Simulation summary

At the DFT-LDA level, B2 FeCo [Pm-3m] shows a magnetic moment of 2.14 μB/atom. Measurements on FeCo (Pm-3m) find a saturation moment per atom of 2.35 μB (CsCl type (B2), atomically ordered).
According to PBE+U, CCo3Gd3 [Fd-3m] has a magnetic moment of 2.65 μB/atom.
At the PBE+D3(BJ) level, MoReS2Se2 [P-6m2] shows a magnetic moment of 0.08 μB/atom.
At the PBE+U level, rutile NiF2 [P42/mnm] shows a magnetic moment of 0.00 μB/atom.
According to PW91, ordered EuSe0.5Te0.5 [P4/mmm] has a magnetic moment of 3.49 μB/atom.
According to SCAN, Ba2RuTaO6 [P4/mmm] (+3% biaxial strain in the (001) plane, other dimensions held) has a magnetic moment of 0.00 μB/atom.
At the hybrid DFT (HSE06) level, F3LiV [P63/mmc] (lattice parameters set to LiTaF3 values) shows a magnetic moment of 0.60 μB/atom.
At the DFT (PBEsol) level, GdN [Fm-3m] shows a magnetic moment of 3.50 μB/atom. Experimentally, it has a saturation moment per atom of 3.3 μB (0 K).
According to PW91, α-manganese telluride [P63/mmc] (-1.5% strain applied along the [0001] axis) has a magnetic moment of 0.00 μB/atom.
According to LDA (VWN), CuNi3 [Pm-3m] (P = 2 GPa) (remark: doubtful) has a magnetic moment of 0.32 μB/atom.
At the PBE+rVV10L level, Co8NbTa2Ti [R3m] shows a magnetic moment of 0.10 μB/atom.
At the PBE+U level, F4Li2Mn [Cmmm] ((001) biaxial strain, ε = -2%) shows a magnetic moment of 0.71 μB/atom.
According to DFT (PBE), Co3RuSi4 [R3] ((0001) biaxial strain, ε = +1.5%) has a magnetic moment of 0.11 μB/atom.
At the DFT (PBEsol) level, Co5NiTi4 [P4/mmm] (+1% biaxial (110) strain at constant perpendicular cell length) (remark: doubtful) shows a magnetic moment of 0.10 μB/atom.
At the PBE+U level, Co8InO13 [R-3] shows a magnetic moment of 0.95 μB/atom.
According to DFT (PBEsol), WMoCo6 [P-6m2] has a magnetic moment of 0.19 μB/atom.
At the PBE+U level, F18Li6PdV2 [C2] shows a magnetic moment of 0.07 μB/atom.
At the rev-vdW-DF2 level, olivine lithium iron phosphate (remark: not the ground state) shows a magnetic moment of 0.57 μB/atom. Experimentally, it has a saturation moment per atom of 0.6286 μB (orthorhombic olivine, single crystal, in a saturating field, 5 K, pulsed-field magnetization).
At the DFT (PBEsol) level, Eu2CoAg [P4/mmm] (remark: doubtful) shows a magnetic moment of 3.30 μB/atom.
At the DFT-LDA level, ordered Ru2Ge0.5Si0.5 [P-6m2] shows a magnetic moment of 0.00 μB/atom.
According to PBE+U, CuF12Ni3Rb2 [R-3m] has a magnetic moment of 0.17 μB/atom.
At the DFT (PBE) level, L21 FeRu2Sn shows a magnetic moment of 1.04 μB/atom. Measurements on it find a saturation moment per atom of 0.825 μB (Heusler, 77 K, in a field of 7 kOe).
According to DFT (r2SCAN), ReS3SeW [P3m1] has a magnetic moment of 0.13 μB/atom.
According to BLYP, Co3Cu2 [P-3m1] (+1.2% strain applied along the [0001] axis) has a magnetic moment of 0.91 μB/atom.